GGA-PBEsol predicts that NiCoB (No. 69) has a net moment of 0.18 μB per atom.
GGA-PBEsol gives the (11-20) NiFeMn surface (No. 156) (6.1 Å film) (remark: doubtful) a density of states within about 0.2 eV of the Fermi level of 1.637 states/eV per atom.
SevenNet-l3i5 (machine-learned potential) predicts that Li substituting for Mn in Mn2Co4TlGa (R-3m) (1 in 8) has a substitution energy of 0.45 eV.
GGA-PBE predicts that the (100) surface of BaMg2Pb2 (P4/nmm) (7.4 Å film) has a work function of 3.56 eV.
HSE06@PBE gives P substituting for N (site 5 of 6) in GaAl2N3 (P3m1) (1 in 24) a theoretical widest gap near the Fermi level of 2.805 eV and a theoretical gap between filled and empty levels of 2.805 eV. Measurements on GaAl2N3 (alloy, P63mc) find a band gap of 4.87 eV (film, optical transmittance and reflectance).
PBE+D3 gives the (11-20) ZnMg2S3 surface (No. 164) (5.4 Å film) an ionization potential of 4.59 eV.
GGA-PBEsol gives the (11-20) ordered Ga0.5Al0.5As0.5Sb0.5 surface (No. 156) (4.2 Å film) a surface energy of 0.47 J/m².
GGA-PBE gives ordered In0.4Al0.6As0.2Sb0.8 (No. 160) an energy of formation of -0.14 eV per atom.